Q: What does PBEsol give for Ga2AlN3 (P3m1) (-1.5% biaxial strain in the (0001) plane)?
A: The reciprocal of the direction-averaged inverse hole effective mass is 0.603 m0, the energy difference ΔE with respect to the unstrained lattice is 7.192 meV per atom and the average in-plane normal stress (+ tensile, − compressive) is -6.958 GPa.

Task: estimate the PET-OMAD-S (machine-learned potential) result for WSi₃O₈ (C2) (-2% uniaxial deformation along [001]).
Answer: mean atomic volume 16.1 Å3/atom

Q: What does PBEsol give for TiNb₂CN₂ (Imm2) (+1.5% uniaxial deformation along [001])?
A: The longest Nb–X distance (X = first-shell neighbor) is 2.235 Å and the average strain perpendicular to the loading direction is -0.405 %.

When Ge2SSe (alloy, Pnma) is measured, the band gap is 1.38 eV (polarised absorption and photoreflectance).
Q: What does GW (G0W0 from PBE) give for Ge₂SSe (R3̄m) (remark: doubtful: the gap is so narrow that the bands may be crossed or inverted)?
A: The calculated energy band gap is 0.11 eV.